formula; symmetry; case; lab value; theory; remark; result
enargite-type Cu3PSe4; -; -; volume = 20.39 Å³/atom (diffraction); AM05; -; atomic volume 20.8 Å3/atom
YCoAlGa; Cmc21; -; -; HSE06; -; atomic volume 17.3 Å3/atom
RhCo3Pt2; Pmm2, orthorhombic; -; -; WC; -; "DOS within ~0.2 eV of E_F 1.237 states/eV per atom; degree of spin polarisation around E_F -40.80 %; largest local spin magnetic moment μ_spin 1.896 μ_B"
CuCo; P4/nmm, tetragonal; 10 GPa; -; RPA@PBEsol; doubtful: it includes the strain energy of another functional's geometry; enthalpy relative to the P-3m1 phase 49.83 meV per atom
PtPd3Ni4; I4/mmm; -; -; rMS-RPBEl; -; magnetic moment per atom 0.59 μB per atom
Sn2ZnMgO6; R3, rhombohedral; -; -; MACE-MPA-0 (machine-learned potential); -; "Voigt–Reuss–Hill shear modulus 78.28 GPa; isotropic Young's modulus in the Voigt–Reuss–Hill (VRH) scheme 203.1 GPa; C11 286.5 GPa; C12 125.4 GPa; C13 107.7 GPa; C33 251.6 GPa"
BiSnIn2Au; P3m1, trigonal; -1.5% isotropic strain within the (0001) plane; -; r2SCAN; -; "unit-cell edge length a 4.475 Å; lattice constant c 7.816 Å; mass density 9.242 g/cm³; nearest-neighbor distance averaged over all atoms 2.870 Å; minimum first-shell coordination distance d_min of Sn 2.954 Å; longest Sn–X distance (X = first-shell neighbor) 3.281 Å"
TiAl2MnO6; R3, rhombohedral; +1% isotropic strain within the (0001) plane; -; PBEsol; not the ground state; atomic volume 9.6 Å3/atom
AgMgP; P4/nmm, tetragonal; -; -; PET-OMat-S (machine-learned potential); -; "C44 32.83 GPa; Poisson's ratio (Voigt–Reuss–Hill average) 0.312; polycrystalline P-wave velocity 4.929 km s⁻¹; polycrystalline transverse sound velocity 2.576 km s⁻¹; Debye characteristic temperature from elastic data 327.9 K"
C12H16Cl2AgN4O2; P-1, triclinic; -; -; r2SCAN+D3(BJ); doubtful: a missing or small moment may come from starting with too little spin, or none; enthalpy of formation -0.21 eV per atom
C6Cl4O2; P21/c, monoclinic; -0.75% isotropic strain within the (001) plane; C6Cl4O2 (P21/c): a = 8.575, b = 5.69, c = 8.7 Å (single crystal, 100 K, single-crystal X-ray diffraction, on the paper's own axes); HSE06+D3; -; "unit-cell edge length a 8.630 Å; unit-cell edge length b 5.794 Å; lattice constant c 8.767 Å; mass density 1.934 g/cm³; nearest-neighbor distance averaged over all atoms 1.413 Å; minimum first-shell coordination distance d_min of O 1.212 Å"
AlNaSe2; P-3m1, trigonal; -; -; r2SCAN; -; "direction-averaged hole mass m_h (harmonic mean) 0.558 m0; Voigt–Reuss–Hill shear modulus 32.65 GPa; isotropic Young's modulus in the Voigt–Reuss–Hill (VRH) scheme 81.20 GPa; C11 118.1 GPa; C12 38.55 GPa"
Ag; Im-3m; +3.6% uniaxial strain along [001], other dimensions held; unstrained Ag (Fm-3m): band gap = 0 eV (a metal, no gap); OFR2; -; theoretical energy gap 0.00 eV
C13H6F3I2N; P212121, orthorhombic; 4 GPa; C13H6F3I2N (P212121) at ambient pressure: volume = 13.91 Å³/atom (120 K, diffraction); LDA; -; atomic volume 10.8 Å3/atom
AgBr3; R-3m; -; -; r2SCAN; -; "C11 25.67 GPa; C12 16.57 GPa; C13 29.16 GPa; C33 101.7 GPa; C44 -3.32 GPa"
Au2BaSiSe4; I222, orthorhombic; -; -; r2SCAN; -; theoretical energy gap 1.14 eV